Calculated properties

1. Cs$_{2}$Pt$_{4}$AuP$_{2}$(010) slab (space group Cmmm): r²SCAN+rVV10 surface energy 0.49 J m⁻²
2. antiperovskite Ca$_{3}$PbO (space group Pm-3m): DFT (r2SCAN) calculated density 5.04 g cm⁻³, ΔE vs. competing phases -47 meV per atom, cohesive energy of the solid 4.15 eV atom⁻¹
3. NaIr$_{2}$As$_{2}$(001) slab (space group I4/mmm): DFT (r2SCAN) surface energy 0.22 J m⁻²
4. AcAlN$_{2}$ (space group P4/nmm): r²SCAN+rVV10 computed direct band gap 1.07 eV
5. BeCd3 (space group P63/mmc): DFT (r2SCAN) E$_{f}$ 0.32 eV atom⁻¹
6. SrSnAs2 (space group I4/mcm): r²SCANh computed direct band gap 1.24 eV, calculated density 5.64 g cm⁻³
7. Cu: the Cu(111) surface with 3 O added, structure b8fe1c: DFT (r2SCAN) E − E$_{initial}$ -3.44 eV
8. GeNbS$_{2}$ (space group P-6m2): DFT (r2SCAN) E$_{f}$ -0.66 eV atom⁻¹
9. PtSbP (space group Pbca): HSE06+D3 net spin moment 0.00 μB per atom
10. NiAs-type BaO (space group P6$_{3}$/mmc): DFT (r2SCAN) net spin moment 0.00 μB per atom
11. GaSe, doped with 10^18.7 cm⁻³ Zn, grown at 900 °C with anion share 1 and 10^0 bar of hydrogen, annealed at 600 °C: VASP (PBEsol with hybrid band edges) log₁₀ of the valence-band hole concentration in cm⁻³ 16.14, log₁₀ of the concentration of compensating charges in cm⁻³ 17.98, μ − μ$_{sat}$ 0.239 eV
12. IrGa$_{3}$ (space group P6$_{3}$/mmc): DFT (r2SCAN) calculated density 10.51 g cm⁻³, ΔE vs. competing phases 119 meV per atom, cohesive energy of the solid 4.20 eV atom⁻¹, DOS at E$_{F}$ 0.32 per eV per atom
13. UIr$_{2}$Si$_{2}$ (space group P4/nmm): DFT (r2SCAN) E$_{f}$ -0.96 eV atom⁻¹
14. Sr2P2O7 (space group C2/c): a calculation of Ce³⁺'s light (PBEsol ΔSCF and a learned potential's force constants) bandwidth of each component of the Ce³⁺ emission doublet at 300 K 231 meV
15. Si: silicon with 3 H added and 1 Si removed, in charge state +1, structure 87e631: our DFT code (PBEsol) E − E$_{initial}$ -2.33 eV
16. Cs$_{2}$Cu(SH)S (space group C2/m): r²SCAN+rVV10 E$_{f}$ -0.90 eV atom⁻¹
17. Cs$_{2}$GeCl$_{6}$ (space group Fm-3m): r²SCAN+rVV10 E$_{f}$ -1.74 eV atom⁻¹ [experiment: formation enthalpy -1451 kJ/mol (single crystal, 298 K)]
18. CuGaS2, doped with 10^20.08 cm⁻³ Be, grown at 950 °C with anion share 1 and copper share 1: HSE (33% exact exchange) defect energies with mass action log₁₀ of the valence-band hole concentration in cm⁻³ 19.82, log₁₀ of the concentration of compensating charges in cm⁻³ 19.47, μ − μ$_{sat}$ -0.0809 eV
19. ordered Hf$_{0.5}$Ti$_{0.5}$N (space group Pmmn): DFT (r2SCAN) mean atomic volume 10.6 Å³ per atom
20. Sr2(PO4)I (space group P21/c): DFT (r2SCAN) calculated density 4.13 g cm⁻³, cohesive energy of the solid 5.40 eV atom⁻¹
21. Ni4OsIr3 (space group P-4m2), (112) surface: RPBE RPBE-calculated nitrogen adsorption energy ΔE_N* -0.43 eV, RPBE-calculated oxygen adsorption energy ΔE_O* 0.06 eV, ΔE_N* − ΔE_O* (RPBE) -0.49 eV
22. ordered ThGe$_{0.5}$Si$_{1.5}$ (space group Imm2): r²SCAN+rVV10 net spin moment 0.00 μB per atom
23. Pd$_{3}$Bi$_{2}$S$_{2}$(211) slab (space group I2$_{1}$3): DFT (r2SCAN) surface energy 0.66 J m⁻²
24. LuOsB$_{4}$ (space group Cmmm): DFT (r2SCAN) mean atomic volume 9.9 Å³ per atom